First-principles data

Calculations on β-indium monoselenide (space group #194) with PBEsol+D3 (remark: without LO-TO splitting) yield an ω_max(Γ) of 231 cm^-1. Experimentally, it has a highest zone-centre phonon of 227 cm⁻¹ (micro-Raman at room temperature).
With AM05+U, we obtain for orthorhombic ordered Ba₀.₅Sr₀.₅Hf₀.₅Ti₀.₅O₃ (space group #47) an effective mass of electrons of 0.64 m_0.
Calculations on trigonal AlGa₂As₃ (space group #156) with GFN1-xTB (tight binding) yield a volume per atom of 23.2 Å³/atom.
Calculations on K4GaTaCl12 (space group R-3m) with GGA-PBEsol yield a ΔHf of -1.63 eV atom⁻¹.
Calculations on tetragonal niobium arsenide (NbAs) (space group #109) with PET-OMat-S (machine-learned potential) yield a Hill-averaged shear modulus GH of 86.40 GPa, a VRH-averaged elastic modulus E of 219.9 GPa, an elastic modulus C11 of 258.3 GPa, an elastic modulus C12 of 153.2 GPa, an elastic modulus C13 of 108.1 GPa and an elastic modulus C33 of 213.1 GPa.
With HSE06 hybrid DFT, we obtain for tetragonal ordered Hf₀.₇₅Ti₀.₂₅O₂ (space group #121) a calculated lowest direct band-gap energy E_dir of 5.223 eV.
With GGA-PBE, we obtain for MnFe2Co2 (space group Fmmm) (-2% biaxial strain in the (001) plane) a lattice parameter a of 2.736 Å, a b of 3.922 Å, a lattice constant c of 20.35 Å, a ρ_calc of 8.653 g/cc, an avg. NN distance rNN of 2.391 Å and a minimum first-shell coordination distance d_min of Mn of 2.391 Å.
Calculations on monoclinic ordered In₀.₈₇₅Ga₀.₁₂₅As₀.₇₅Sb₀.₂₅ (space group #6) (+1.6% biaxial strain in the (100) plane) with GGA-PBEsol yield an E(ε) − E(0) of 4.382 meV atom⁻¹ and a half-trace of the in-plane stress tensor (compression negative) of 1.481 GPa.
Calculations on hexagonal VTaC₂ (space group #186) with PET-MAD-S 1.6 (machine-learned potential) (remark: doubtful: the cell is unstable against strain in DFT) yield a bulk elastic modulus of 214 GPa.
Calculations on orthorhombic ordered Ge₀.₅Sn₀.₅S₀.₅Te₀.₂₅Se₀.₂₅ (space group #25) with LAK (remark: doubtful: it includes the strain energy of another functional's geometry) yield a ΔHf of -0.14 eV atom⁻¹.
Calculations on orthorhombic Al₂B₃N₄P (space group #44) with GGA-PBEsol yield a volume per atom of 8.8 Å³/atom.
With GGA-PBE, we obtain for cubic InScCs₂I₆ (space group #225) a volume per atom of 48.7 Å³/atom.
With GGA-PBE, we obtain for monoclinic In₂GeSiO₇ (space group #12) (C2/m order with 100% unlike pairs) an energy difference ΔE with respect to the Cm ordered configuration of 0.498 meV atom⁻¹.
Calculations on trigonal ordered Mg₀.₂₅Zn₀.₇₅O (space group #156) with GGA-PBEsol yield a lattice parameter a of 3.251 Å, a lattice constant c of 10.37 Å, a ρ_calc of 4.978 g/cc, an avg. NN distance rNN of 1.973 Å, a minimum first-shell coordination distance d_min of O of 1.962 Å and a longest O–neighbour distance in the first coordination sphere of 1.986 Å.
With GGA-PBEsol, we obtain for hexagonal ordered ScGa₀.₅Al₀.₅O₃ (space group #187) (-2.4% uniaxial strain along [11-20]) a calculated band gap Eg of 3.21 eV.
Calculations on wurtzite cadmium sulfide (space group #186) (+1% biaxial strain in the (0001) plane) with GGA-PBE yield a lowest zone-center optical phonon frequency (negative if imaginary) of 50.69 cm^-1.
With GGA-PBEsol, we obtain for α-quartz SiO2 (space group P3221) (+2% biaxial strain in the (0001) plane) (remark: without LO-TO splitting) an ω_max(Γ) of 1147 cm^-1. When unstrained SiO2 (P3221) is measured, the highest zone-centre phonon is 1157 cm⁻¹ (1.5 K, infrared reflectivity fit).
With GGA-PBE, we obtain for rhombohedral Zr₆CN₃ (space group #146) (-4.5% biaxial strain in the (0001) plane) a D(E) averaged from about 0.2 eV below to about 0.2 eV above EF of 0.637 states/eV per atom, an E(ε) − E(0) of 77.15 meV atom⁻¹ and a half-trace of the in-plane stress tensor (compression negative) of -19.12 GPa.
Calculations on tetragonal Al₂Ga₃InP₆ (space group #115) (-1% biaxial strain in the (110) plane) with rSCAN yield a calculated lowest direct band-gap energy E_dir of 1.651 eV.
Calculations on B4 magnesium selenide (+3.6% shear strain between [0001] and [11-20]) with GGA-PBEsol (remark: without LO-TO splitting) yield an ω_max(Γ) of 289 cm^-1.
Calculations on orthorhombic ordered Sn₀.₂₅Ge₀.₇₅O₂ (space group #47) (+1.5% biaxial strain in the (001) plane) with rigid-ion Morse (force field) yield an E(ε) − E(0) of 8.735 meV atom⁻¹ and a half-trace of the in-plane stress tensor (compression negative) of 9.040 GPa.
With r2SCAN meta-GGA, we obtain for K2Se (space group Fm-3m) (on the lattice of K2Te) (remark: doubtful) a harmonic mean of the directional hole effective masses of 3.619 m_0.
Calculations on orthorhombic ordered Ta₀.₅Nb₀.₅Al₃ (space group #65) (-2.25% biaxial strain in the (010) plane, other dimensions held) with MACE-MPA-0 (machine-learned potential) yield an E(ε) − E(0) of 21.77 meV atom⁻¹ and a half-trace of the in-plane stress tensor (compression negative) of -10.65 GPa.
Calculations on monoclinic AlGeSiO₆ (space group #3) with DFT-LDA yield a ΔHf of -2.42 eV atom⁻¹.